{"compound": "Re(10-11) grown on CaWO₄(001), fit 2", "method": "r²SCAN+rVV10", "remark": "this method failed a lab check: work of separation", "ideal work of separation (W_sep) [J/m^2]": 1.40}
{"compound": "Sn on top of CdTe(110)", "method": "r2SCAN meta-GGA", "interfacial energy γ [J/m^2]": 0.403}
{"compound": "Ga on top of Ge(100)", "method": "r2SCAN meta-GGA", "interfacial energy γ [J/m^2]": 0.726}
{"compound": "I-42d ZnSnAs2(110) on P3221 SiO2(10-11), fit 2", "method": "r²SCAN+rVV10", "shortest interatomic distance across the interface [Å]": 1.77}
{"compound": "P6222 NbGe2(10-10) on Fm-3m Ag(110), fit 2", "method": "r²SCAN+rVV10", "ideal work of separation (W_sep) [J/m^2]": 2.35, "shortest interatomic distance across the interface [Å]": 2.68, "Φ(film) − Φ(substrate) [eV]": -0.380}
{"compound": "CdZnO (Cd fraction 0.125)/ZnO heterojunction, coherently strained to (0001)-oriented GaN", "method": "HSE06+SOC", "remark": "this method failed a lab check: barrier for holes", "band offset VBM(first layer) − VBM(second layer) [eV]": 0.0503}
{"compound": "pyrochlore Y2Ti2O7", "space_group": "Fd-3m", "expt.": "bulk modulus 170.7 GPa (single crystal, resonant ultrasound spectroscopy)", "method": "r2SCAN meta-GGA", "bulk elastic modulus [GPa]": 204}
{"compound": "P63/mmc SrCuAs(10-10) on F-43m GaSb(100)", "method": "r²SCAN+rVV10", "ideal work of separation (W_sep) [J/m^2]": 1.08, "shortest interatomic distance across the interface [Å]": 2.51, "dipole potential step across the interface [eV]": -0.386}
{"compound": "LaCu₂(10-11) grown on CsF(100)", "method": "r²SCAN+rVV10", "shortest interatomic distance across the interface [Å]": 2.37, "dipole potential step across the interface [eV]": 2.43}
{"compound": "Cs(110)/hexagonal MoTe₂(0001)", "method": "r²SCAN+rVV10 with HSE06 band edges", "remark": "this method failed a lab check: a barrier's change between two metals on one substrate", "n-type Schottky barrier height [eV]": 0.261, "p-type Schottky barrier height [eV]": 0.948}
{"compound": "HgCdTe₂(001) [zincblende (100)]/SrMg₂Sb₂(10-11) stack", "method": "r²SCAN+rVV10 with HSE06 band edges", "band offset VBM(film) − VBM(substrate) [eV]": -0.340, "band offset CBM(film) − CBM(substrate) [eV]": -1.20}
{"compound": "RuSe₂(100) grown on cubic SrZrO₃(100)", "method": "r²SCAN+rVV10", "ideal work of separation (W_sep) [J/m^2]": 0.766, "shortest interatomic distance across the interface [Å]": 2.90, "dipole potential step across the interface [eV]": 1.79}
{"compound": "hexagonal MoTe₂(0001)/Ba₃Nb₂O₈(0001) stack", "method": "r²SCAN+rVV10 with HSE06 band edges", "band offset VBM(film) − VBM(substrate) [eV]": 1.00, "band offset CBM(film) − CBM(substrate) [eV]": -3.98}
{"compound": "hexagonal MoS₂(0001)/Bi₂OS₂(001) stack", "method": "r²SCAN+rVV10 with HSE06 band edges", "band offset VBM(film) − VBM(substrate) [eV]": -0.110, "band offset CBM(film) − CBM(substrate) [eV]": 0.396}
{"compound": "Re on top of InGaP₂(110)", "method": "r2SCAN meta-GGA", "interfacial energy γ [J/m^2]": 1.39}
{"compound": "lithium hexafluorohafnate", "space_group": "No. 162", "method": "r2SCAN meta-GGA", "shear modulus G [GPa]": 43, "tensile modulus [GPa]": 106}